{"compound": "SrTl", "space_group": "Pm-3m, cubic", "system": "ε_biax = +2.4% in the (001) plane, all other strains zero", "method": "GGA-PBEsol", "lowest optical-branch frequency at the BZ center (negative for an imaginary mode) [cm⁻¹]": 83.54}
{"compound": "TiPtSi", "space_group": "F-43m", "method": "GW (G0W0@PBE)", "calculated smallest valence-to-conduction band gap at the same k-point [eV]": 2.314}
{"compound": "PbCdS2", "space_group": "R-3m", "system": "on the lattice of PbZnS2", "method": "GGA-PBEsol", "incompressibility [GPa]": 112}
{"compound": "L12 Fe3Ni", "space_group": "Pm-3m", "method": "LDA", "average DOS within approximately ±0.2 eV of the Fermi level [states/eV per atom]": 1.615, "average band velocity magnitude at EF [10⁵ m/s]": 2.380, "spin polarization around the Fermi energy [%]": 31.33, "maximum local spin moment [Bohr magnetons]": 1.614}
{"compound": "β-Si3N4", "system": "at p = 5 GPa", "method": "r²SCAN", "atomic volume [A^3/atom]": 10.2, "expt.": "Si3N4 (P63/m) at ambient pressure: volume = 10.40 Å³/atom (295 K, diffraction)"}
{"compound": "Sb2OTe2", "system": "ultrathin sheet, ε_biax = -0.75% in plane", "method": "GGA-PBE", "E_vac − E_VBM [eV]": 4.58}
{"compound": "HfSnS2Se2", "system": "ultrathin sheet, -1.5% in-plane uniaxial strain perpendicular to the shortest lattice vector", "method": "GGA-PBEsol", "vacuum work function [eV]": 5.86}
{"compound": "S", "space_group": "P3221, trigonal", "system": "at p = 1.5 GPa", "method": "PBE+D3(BJ)", "lowest optical-branch frequency at the BZ center (negative for an imaginary mode) [cm⁻¹]": 162.7, "average high-frequency dielectric constant": 7.427, "orientationally averaged refractive index in the long-wavelength limit": 2.725, "expt.": "S (α, orthorhombic, Fddd) at ambient pressure: refractive index = 2.0377 (at 589 nm, orthorhombic)"}